At the DFT (r2SCAN) level, Au6LuY (space group Pmm2, #25) ([001] axis strained uniaxially by -0.75%) shows a length of lattice vector a of 4.994 Å, a length of lattice vector b of 6.160 Å, a unit-cell parameter c of 5.047 Å, a volumetric mass density of 15.46 g cm⁻³, an average distance from each atom to its closest neighbor of 2.925 Å and a shortest Y–neighbor distance in the first coordination shell of 2.975 Å. At the r2SCAN+D3(BJ) level, Mo2TaSe6 (space group Cm, #8) shows a length of lattice vector a of 17.49 Å, a length of lattice vector b of 3.365 Å, a unit-cell parameter c of 6.662 Å, a volumetric mass density of 7.504 g cm⁻³, an average distance from each atom to its closest neighbor of 2.537 Å and a cell angle beta (conventional cell) of 107.1 degrees. According to DFT (r2SCAN), Ga6InAs6Sb (space group R3m, #160) (under 8 GPa) has a length of lattice vector a of 3.965 Å, a unit-cell parameter c of 68.30 Å, a volumetric mass density of 5.915 g cm⁻³, an average distance from each atom to its closest neighbor of 2.400 Å, a shortest As–neighbor distance in the first coordination shell of 2.369 Å and a longest center-to-vertex distance in the As coordination polyhedron of 2.553 Å. According to HSE06+D3, C6H3Cl3 (space group C2/c, #15) (under 1 GPa) has a length of lattice vector a of 9.333 Å, a length of lattice vector b of 11.03 Å, a unit-cell parameter c of 6.952 Å, a volumetric mass density of 1.818 g cm⁻³, an average distance from each atom to its closest neighbor of 1.313 Å and a shortest H–neighbor distance in the first coordination shell of 1.081 Å. At the DFT (PBEsol) level, In4Au (space group I41/a, #88) shows a length of lattice vector a of 6.165 Å, a unit-cell parameter c of 12.57 Å, a volumetric mass density of 9.126 g cm⁻³ and an average distance from each atom to its closest neighbor of 2.847 Å. According to DFT (r2SCAN), cubic perovskite NbBaO3 (space group Pm-3m, #221) (under 2 GPa) has a length of lattice vector a of 4.085 Å, a volumetric mass density of 6.777 g cm⁻³, an average distance from each atom to its closest neighbor of 2.212 Å and a mean distance between the niobium site and the 6 closest atoms of 2.043 Å. Experiment gives NbBaO3 (Pm-3m) at ambient pressure a = 4.039 Å (diffraction). At the DFT (r2SCAN) level, AuRh2 (space group P-3m1, #164) shows a length of lattice vector a of 2.766 Å, a unit-cell parameter c of 6.815 Å, a volumetric mass density of 14.81 g cm⁻³ and an average distance from each atom to its closest neighbor of 2.671 Å. At the hybrid DFT (HSE06) level, VNbAl2O8 (space group Pmma, #51) (+1.2% isotropic strain within the (001) plane) shows a length of lattice vector a of 5.874 Å, a length of lattice vector b of 5.861 Å, a unit-cell parameter c of 8.026 Å, a volumetric mass density of 3.916 g cm⁻³, an average distance from each atom to its closest neighbor of 1.746 Å and a shortest O–neighbor distance in the first coordination shell of 1.705 Å. At the DFT (PBEsol) level, half-Heusler NiScSb shows a length of lattice vector a of 6.036 Å, a volumetric mass density of 6.807 g cm⁻³ and an average distance from each atom to its closest neighbor of 2.614 Å. As measured, it has a = 6.065 Å (MgAgAs type (half-Heusler)). At the DFT (r2SCAN) level, Pt5Ir (space group C2/m, #12) (under 16 GPa) shows a length of lattice vector a of 9.038 Å, a length of lattice vector b of 2.733 Å, a unit-cell parameter c of 7.720 Å, a volumetric mass density of 22.47 g cm⁻³ and an average distance from each atom to its closest neighbor of 2.702 Å. At the hybrid DFT (HSE06) level, Hg3Mg2S4Se (space group Imm2, #44) shows a length of lattice vector a of 4.168 Å, a length of lattice vector b of 4.173 Å, a unit-cell parameter c of 29.08 Å, a volumetric mass density of 5.631 g cm⁻³ and an average distance from each atom to its closest neighbor of 2.513 Å. At the rVV10 level, CH3Cl (space group P21/c, #14) (remark: doubtful) shows a length of lattice vector a of 4.121 Å. At the HSE06+D3 level, Se2S (space group P1) (-3.6% biaxial strain in the (001) plane) shows a length of lattice vector a of 5.635 Å, a length of lattice vector b of 5.669 Å, a unit-cell parameter c of 5.996 Å, a volumetric mass density of 3.390 g cm⁻³, an average distance from each atom to its closest neighbor of 2.207 Å and a shortest S–neighbor distance in the first coordination shell of 2.181 Å. According to r2SCAN+rVV10, mitrofanovite Pt3Te4 has a length of lattice vector a of 3.997 Å, a unit-cell parameter c of 35.96 Å, a volumetric mass density of 10.97 g cm⁻³ and an average distance from each atom to its closest neighbor of 2.643 Å. In the lab, it shows a = 3.99, c = 35.4 Å (trigonal layered mitrofanovite, single crystal, hexagonal setting, synchrotron X-ray diffraction). At the hybrid DFT (HSE06) level, Sc2VAsO8 (space group I-4) (+1% uniaxial strain along [001]) shows a length of lattice vector a of 4.819 Å, a unit-cell parameter c of 10.79 Å, a volumetric mass density of 4.558 g cm⁻³, an average distance from each atom to its closest neighbor of 1.789 Å, a shortest Sc–neighbor distance in the first coordination shell of 2.167 Å and a longest center-to-vertex distance in the Sc coordination polyhedron of 2.315 Å. According to DFT (r2SCAN), Zn2PdAgTi8 (space group I4/mmm, #139) ([001] axis strained uniaxially by -1%) has a length of lattice vector a of 4.250 Å, a unit-cell parameter c of 21.60 Å, a volumetric mass density of 6.195 g cm⁻³, an average distance from each atom to its closest neighbor of 2.770 Å, a shortest Ag–neighbor distance in the first coordination shell of 2.822 Å and a longest center-to-vertex distance in the Ag coordination polyhedron of 3.005 Å. At the DFT (r2SCAN) level, Ta2NbWCo8 (space group P-4m2) shows a length of lattice vector a of 4.694 Å, a unit-cell parameter c of 6.645 Å, a volumetric mass density of 12.59 g cm⁻³ and an average distance from each atom to its closest neighbor of 2.456 Å. At the DFT (r2SCAN) level, Ga3AlAu2Cu2Ta16 (space group I422, #97) shows a length of lattice vector a of 8.955 Å, a unit-cell parameter c of 10.17 Å, a volumetric mass density of 14.88 g cm⁻³, an average distance from each atom to its closest neighbor of 2.613 Å, a shortest Al–neighbor distance in the first coordination shell of 2.516 Å and a longest center-to-vertex distance in the Al coordination polyhedron of 2.697 Å. At the DFT (r2SCAN) level, Ni6PtPd3 (space group Pm, #6) (Pm-ordered, unlike-pair fraction 18%) shows a length of lattice vector a of 6.335 Å, a length of lattice vector b of 2.660 Å, a unit-cell parameter c of 7.709 Å, a volumetric mass density of 11.41 g cm⁻³ and an average distance from each atom to its closest neighbor of 2.498 Å. At the DFT (r2SCAN) level, BiSbO2Se (space group Cmmm) shows a length of lattice vector a of 5.404 Å, a length of lattice vector b of 12.16 Å, a unit-cell parameter c of 5.436 Å, a volumetric mass density of 8.213 g cm⁻³, an average distance from each atom to its closest neighbor of 2.436 Å and a shortest Bi–neighbor distance in the first coordination shell of 2.365 Å. At the HSE06+D3 level, C36H30O6 (space group P-1, #2) shows a length of lattice vector a of 5.030 Å, a length of lattice vector b of 7.456 Å, a unit-cell parameter c of 19.69 Å, a volumetric mass density of 1.357 g cm⁻³ and an average distance from each atom to its closest neighbor of 1.173 Å. According to DFT (r2SCAN), Cu7Ag (space group P-6m2, #187) has a length of lattice vector a of 4.119 Å, a unit-cell parameter c of 7.349 Å, a volumetric mass density of 8.500 g cm⁻³ and an average distance from each atom to its closest neighbor of 2.371 Å. According to HSE06+D3, Bi3SbSe2Te4 (space group Pm, #6) (+1% isotropic strain within the (010) plane) has a length of lattice vector a of 7.462 Å, a length of lattice vector b of 4.244 Å, a unit-cell parameter c of 10.60 Å, a volumetric mass density of 7.209 g cm⁻³, an average distance from each atom to its closest neighbor of 2.994 Å and a shortest Se–neighbor distance in the first coordination shell of 3.020 Å. At the DFT (r2SCAN) level, HgMgS2 (space group P3m1, #156) (under 2 GPa) shows a length of lattice vector a of 4.064 Å, a unit-cell parameter c of 6.595 Å, a volumetric mass density of 5.088 g cm⁻³, an average distance from each atom to its closest neighbor of 2.458 Å and a mean distance between the magnesium site and the 4 closest atoms of 2.439 Å. At the DFT (r2SCAN) level, WMo3Mg4N8 (space group Imm2, #44) (-3% isotropic strain within the (001) plane) shows a length of lattice vector a of 2.825 Å, a length of lattice vector b of 20.43 Å, a unit-cell parameter c of 5.117 Å, a volumetric mass density of 7.660 g cm⁻³, an average distance from each atom to its closest neighbor of 2.086 Å and a shortest N–neighbor distance in the first coordination shell of 2.082 Å. At the r2SCAN+D3(BJ) level, W4Se5S3 (space group Cm, #8) ([010] axis strained uniaxially by +0.75%) shows a length of lattice vector a of 26.29 Å, a length of lattice vector b of 3.274 Å, a unit-cell parameter c of 5.610 Å, a volumetric mass density of 8.614 g cm⁻³, an average distance from each atom to its closest neighbor of 2.455 Å and a shortest S–neighbor distance in the first coordination shell of 2.396 Å. At the hybrid DFT (HSE06) level, OsNaCsO4 (space group I-4, #82) ([001] axis strained uniaxially by +2%) shows a length of lattice vector a of 6.398 Å, a unit-cell parameter c of 8.278 Å, a volumetric mass density of 4.019 g cm⁻³, an average distance from each atom to its closest neighbor of 2.069 Å, a shortest O–neighbor distance in the first coordination shell of 1.779 Å and a longest center-to-vertex distance in the O coordination polyhedron of 1.779 Å. At the DFT (r2SCAN) level, InCu6Ge (space group P4/mmm, #123) shows a length of lattice vector a of 3.746 Å, a unit-cell parameter c of 7.459 Å, a volumetric mass density of 9.024 g cm⁻³ and an average distance from each atom to its closest neighbor of 2.591 Å. At the rVV10 level, Mn2NbS6 (space group C2/m, #12) shows a length of lattice vector a of 12.98 Å, a length of lattice vector b of 3.380 Å, a unit-cell parameter c of 8.039 Å, a volumetric mass density of 3.906 g cm⁻³, an average distance from each atom to its closest neighbor of 2.369 Å and a cell angle beta (conventional cell) of 107.7 degrees. According to DFT (r2SCAN), SnMgP2O8 (space group C2/m, #12) has a length of lattice vector a of 7.908 Å, a length of lattice vector b of 5.261 Å, a unit-cell parameter c of 6.539 Å, a volumetric mass density of 4.066 g cm⁻³, an average distance from each atom to its closest neighbor of 1.603 Å and a cell angle beta (conventional cell) of 91.23 degrees. According to DFT (r2SCAN), Sn2Pt4MgSr (space group R-3m, #166) ([0001] axis strained uniaxially by +0.5%) has a length of lattice vector a of 4.503 Å, a unit-cell parameter c of 27.70 Å, a volumetric mass density of 11.57 g cm⁻³, an average distance from each atom to its closest neighbor of 2.719 Å, a shortest Sr–neighbor distance in the first coordination shell of 3.312 Å and a longest center-to-vertex distance in the Sr coordination polyhedron of 3.822 Å. At the DFT (r2SCAN) level, TiZrS2 (space group Pmma, #51) shows a length of lattice vector a of 6.752 Å, a length of lattice vector b of 3.338 Å, a unit-cell parameter c of 5.803 Å, a volumetric mass density of 5.160 g cm⁻³ and an average distance from each atom to its closest neighbor of 2.536 Å.